Computed values

CaIrO3-type NaMgF₃ | LDA | energy of formation: -3.7 eV per atom [observed: NaMgF3 (Pnma): formation enthalpy = -1702 kJ/mol (powder, 298 K, precipitation calorimetry)]
trigonal MoCoNiSi₆ [P3m1] | PBE (remark: doubtful: it includes the strain energy of another functional's geometry) | energy of formation: -0.2 eV per atom